Within MACE-MPA-0 (machine-learned potential), SrCa$_2$CuSi$_2$O$_8$ (P$\bar{3}$m1) is found to have a formation enthalpy of -2.73 eV atom⁻¹.
Within GGA-PBEsol, HfCoSi (R$\bar{3}$m) (on the lattice of VCoSi) is found to have a theoretical band gap of 0.00 eV.
Within HSE03, MnLi$_4$Au (Cmmm) (remark: not the ground state) is found to have a net spin moment of 0.00 μB/atom.
Cu$_2$LaYS$_4$ (I$\bar{4}$m2) was studied in r²SCAN, where its theoretical band gap equals 0.65 eV.
Cu$_2$STe (R3m) was studied in GGA-PBEsol, where its formation enthalpy equals -0.08 eV atom⁻¹.
Fe$_3$GaGe$_2$ (P6/mmm) was studied in rMS-RPBEl, where its electronic DOS in a window of about ±0.2 eV centered on the Fermi energy equals 0.420 states/eV per atom, its spin polarisation in the vicinity of the Fermi level equals -46.30 % and its maximum local spin moment equals 1.706 Bohr magnetons.
Within GGA-PBEsol, SrFeBi$_2$O$_6$ (R3) (+3% uniaxial strain along [0001]) is found to have a maximum local spin moment of 3.763 Bohr magnetons, a strain energy of 2.925 meV/atom and a uniaxial stress σ (positive in tension) of 2.363 GPa.
MoCl$_6$ (P$\bar{3}$1m) (at 0.5 GPa) was studied in HSE06+D3, where its theoretical smallest direct gap equals 1.978 eV and its direction-averaged hole mass m$_h$ (harmonic mean) equals 2.025 m_0.
Within GGA-PBEsol, Cu4Ag3Sn3 (P3m1) (-1.5% biaxial strain in the (0001) plane) is found to have an electronic DOS in a window of about ±0.2 eV centered on the Fermi energy of 0.363 states/eV per atom, a strain energy of 2.704 meV/atom and an average in-plane stress (tensile positive) of -1.556 GPa.
Mg3N2 (P-3m1) (-1.5% biaxial strain in the (11-20) plane) was studied in optB88-vdW, where its direction-averaged hole mass m$_h$ (harmonic mean) equals 0.411 m_0.
Within PET-OMat-S (machine-learned potential), Zr$_4$CrN$_5$ (R$\bar{3}$m) (+3.6% uniaxial strain along [0001]) is found to have a volume of 11.6 Å³/atom.
Within vdW-DF-C09, MoCr$_3$Al$_2$C$_2$ (P3m1) (+0.5% biaxial strain in the (10-10) plane) is found to have a theoretical band gap of 0.00 eV.
Within HSE, In2Ga3As2Sb3 (Imm2) is found to have a theoretical smallest direct gap of 0.304 eV.
MgSc$_2$SnO$_6$ (R3) was studied in GGA-PBEsol, where its shear modulus (VRH average) equals 77.79 GPa, its aggregate Young's modulus Y (VRH) equals 201.9 GPa, its elastic stiffness constant C$_{11}$ equals 291.7 GPa, its elastic stiffness constant C$_{12}$ equals 139.3 GPa and its elastic stiffness constant C$_{13}$ equals 102.8 GPa.
As measured, Ti2InN (Cr2AlC type, P63/mmc) has a band gap of 0 eV (a metal, no gap). Within PBEsol+SOC, Ti$_2$InN (R$\bar{3}$m) is found to have a theoretical band gap of 0.00 eV.
Ag3CuS2 (I41/a) (+0.8% biaxial strain in the (001) plane) was studied in GGA-PBEsol, where its median of the energy distribution of optical transitions equals 3.331 eV, its strain energy equals 0.134 meV/atom and its average in-plane stress (tensile positive) equals 0.240 GPa.
Bi$_8$Te$_3$ (R$\bar{3}$m) (-3% uniaxial strain along [0001]) was studied in HSE06+D3(BJ), where its theoretical band gap equals 0.00 eV.
Within MACE-MPA-0 (machine-learned potential), V$_3$Cr$_4$ (R$\bar{3}$) (at 2.5 GPa) is found to have a volume of 12.3 Å³/atom.
Within r²SCAN, GaAl$_4$N$_2$P$_3$ (I$\bar{4}$m2) (-0.5% uniaxial strain along [001]) is found to have a volume of 15.7 Å³/atom.
Measurements on unstrained Ba3SnO (Pm-3m) find a volume of 32.34 Å³/atom (diffraction). Within rSCAN, antiperovskite Ba$_3$SnO (Pm$\bar{3}$m) (+1.2% biaxial strain in the (110) plane) is found to have a volume of 33.2 Å³/atom.
Rn (P63/mmc) was studied in r2SCAN+D3(BJ), where its direction-averaged hole mass m$_h$ (harmonic mean) equals 1.279 m_0.
La4Zn4Al3In (Pm) was studied in HISS, where its theoretical band gap equals 0.00 eV.
Within r²SCAN, Co$_2$Cu$_7$Sn$_3$ (P3m1) (remark: doubtful: it includes the strain energy of another functional's geometry) is found to have a formation enthalpy of 0.12 eV atom⁻¹.
Y$_3$NbO$_7$ (Pnma) was studied in r²SCAN, where its volume equals 13.2 Å³/atom.
Fe$_2$PtAu$_3$Ir$_2$ (Pmmm) was studied in MACE-MPA-0 (machine-learned potential), where its volume equals 15.4 Å³/atom.
IrPd$_3$ (Pm$\bar{3}$m) was studied in r²SCAN, where its formation enthalpy equals 0.15 eV atom⁻¹.
NbV$_5$C$_3$ (P31m) was studied in r²SCAN, where its formation enthalpy equals -0.56 eV atom⁻¹.
Within rev-vdW-DF2, RhSeBr (P3m1) is found to have an elastic stiffness constant C$_{33}$ of 29.55 GPa, an elastic stiffness constant C$_{44}$ of 10.44 GPa and a ν (Hill average) of 0.281.
Pt$_5$Al$_3$ (Pbam) was studied in HSE, where its electronic DOS in a window of about ±0.4 eV centered on the Fermi energy equals 0.228 states/eV per atom.
V$_2$CO (P6$_3$/mmc) (+1.2% shear strain between [0001] and [1-100]) was studied in HSE, where its theoretical band gap equals 0.00 eV.
Within BEEF-vdW, C3H6N8 (P-1) is found to have a theoretical smallest direct gap of 4.121 eV.
CoNiV$_4$Se$_8$ (P$\bar{1}$) was studied in PET-OMAD-S (machine-learned potential), where its volume equals 16.2 Å³/atom.